Within r2SCAN, layered perovskite K2O7SrTa2 (nonmagnetic calculation) is found to have a calculated density of 6.16 g/cc and an E_coh of 6.28 eV/atom. Within r2SCAN, CuLi3S2 (P3m1, #156) is found to have a calculated density of 2.51 g/cc, an E_compound − E_competing phases of 102 meV atom⁻¹ and an E_coh of 3.50 eV/atom. SSeZn (P2_13, #198) was studied in HSEsol, where its formation energy equals -0.49 eV/atom. Fe2GeMnO6 (R3, #146) was studied in r2SCAN+U, where its formation energy equals -1.81 eV/atom. Within r2SCAN, Ca2EuO6Ta (R-3, #148) is found to have a rigidity modulus of 70 GPa and an elastic modulus of 179 GPa. Within r2SCAN, B2NiV2 (P4/mbm, #127) is found to have a formation energy of -0.65 eV/atom. Within r2SCAN+U+rVV10, LiVO(PO4) (lithium vanadyl phosphate) (P1, #1) is found to have a calculated direct band gap of 1.52 eV. Measurements on MgMn6Sn6 (P6/mmm) find an ordered moment of 2.29 μB (single crystal, for Mn, 5 K, single-crystal neutron diffraction). MgMn6Sn6 (P6/mmm) was studied in r2SCAN, where its max. atomic moment equals 3.79 μ_B, its spontaneous magnetization equals 0.00 T, its magnitude of the spin polarisation of the Fermi-level density of states equals 0.0 % and its energy of the lowest non-ferromagnetic order relative to the ferromagnetic state equals -7 meV per magnetic atom. Within r2SCAN+rVV10, Ra2GaF7 (C2/m) is found to have a total magnetic moment per atom of 0.00 Bohr magnetons per atom. Nb3Sc2Si4 (P2_1/c, #14) was studied in PBE, where its total magnetic moment per atom equals 0.00 Bohr magnetons per atom. Within HSE06, InOI (indium oxyiodide) (Pmmn, #59) is found to have a calculated direct band gap of 2.25 eV. TeO3 (tellurium trioxide) (R-3c, #167) (start: r²SCAN) was studied in G₀W₀@r2SCAN, where its smallest direct energy gap from single-shot GW with r²SCAN orbitals and eigenvalues equals 3.39 eV and its energy difference between the lowest direct and fundamental quasiparticle gaps (G₀W₀, r²SCAN starting point) equals 0.02 eV. N2PbS2 (P2_12_12_1, #19) was studied in r2SCAN+rVV10, where its formation energy equals 0.21 eV/atom. Within HSE06, RbLaTa2O7 (rubidium lanthanum tantalate) (P4/mmm, #123) is found to have a formation energy of -3.04 eV/atom. AlN2Sc (R-3m, #166) was studied in r2SCAN+rVV10, where its total magnetic moment per atom equals 0.00 Bohr magnetons per atom. Within r2SCAN, Be3C3Sc2 (P3m1, #156) is found to have a calculated density of 3.31 g/cc, an E_coh of 5.76 eV/atom and an electronic DOS g(EF) of 0.069 per eV per atom. As measured, Ni3S4 (Fd-3m) has a density of 4.7 g/cm³. Ni3S4 (Fd-3m) was studied in PBEsol, where its calculated density equals 5.02 g/cc and its electronic DOS g(EF) equals 0.64 per eV per atom. Ac2NiCoO6 (Fm-3m) was studied in r2SCAN+U, where its calculated density equals 9.28 g/cc, its E_compound − E_competing phases equals -7 meV atom⁻¹ and its electronic DOS g(EF) equals 0.01 per eV per atom. Within r2SCAN, As4Cu4Sr3 (Immm, #71) is found to have a volume per atom of 19.8 Å³ per atom. Within r2SCAN, NaAuO (I4/mmm) is found to have a total magnetic moment per atom of 0.00 Bohr magnetons per atom. Cl4O4PbU2 (C2/m, #12) was studied in r2SCAN+rVV10, where its volume per atom equals 21.8 Å³ per atom. NbOF3 (niobium oxytrifluoride) (Imm2, #44) was studied in r2SCAN+rVV10, where its formation energy equals -3.22 eV/atom. Au2Cd2U (I4/mmm, #139) was studied in PBE, where its max. atomic moment equals 2.58 μ_B, its spontaneous magnetization equals 0.00 T, its magnitude of the spin polarisation of the Fermi-level density of states equals 0.0 % and its energy of the lowest non-ferromagnetic order relative to the ferromagnetic state equals -11.5 meV per magnetic atom. Ir2Ru2Zn (P-3m1, #164) was studied in r2SCAN, where its calculated density equals 15.70 g/cc, its E_coh equals 5.76 eV/atom and its electronic DOS g(EF) equals 0.56 per eV per atom.